DFT results

KHI₂ [R3̄m]
functional: DFT-r2SCAN
volume: 46.0 Å³ per atom

Bi₂NiCu₄Ag [Pm]
functional: SCAN
density of states within about 0.2 eV of the Fermi level: 0.378 states/eV per atom

Bi₂Mn₂Ca [P3̄m1]
functional: PBEsol+SOC
remark: not the ground state
density of states within about 0.2 eV of the Fermi level: 1.161 states/eV per atom
largest spin moment on one atom: 3.867 μB
largest orbital moment on one atom, in size: 0.078 μB
measured: ordered moment = 3.85 μB (trigonal CaAl2Si2-type, for Mn, neutron diffraction)

SnPt₅Mg [P4/mmm]
functional: PET-OMat-S (machine-learned potential)
bulk modulus: 160 GPa

FeMn₃Ti₄ [P4/mmm]
functional: r²SCAN-L
density of states within about 0.2 eV of the Fermi level: 0.979 states/eV per atom

FeTi2Si2 [C2/m], -1% biaxial strain in the (001) plane
functional: DFT-r2SCAN
volume: 13.7 Å³ per atom

MnIr [P4/mmm]
functional: PBEsol+DMFT
largest lasting moment of a d shell in the paramagnet: 1.763 μB
largest instantaneous moment of a d shell: 2.630 μB
mass enhancement of the quasiparticles: 3.427

WNb [Cmmm]
functional: MS2
remark: doubtful
energy relative to the Fd-3m order: 15.03 meV/atom